Calculated properties

- Al1 In1 Zr6 (space group Pm-3, No. 200): HSE06 V/N 22 Å³ per atom
- HfTi2ZrN4 (space group P3m1): PBEsol V/N 10 Å³ per atom
- La2HfZrO7 (space group Cm): r2SCAN V/N 18 Å³ per atom
- Al2 Ba1 O4 (space group Ama2, No. 40): AM05 V/N 15 Å³ per atom [experiment: Al2 Ba1 O4 (P6322): volume 14.82 Å³/atom (diffraction)]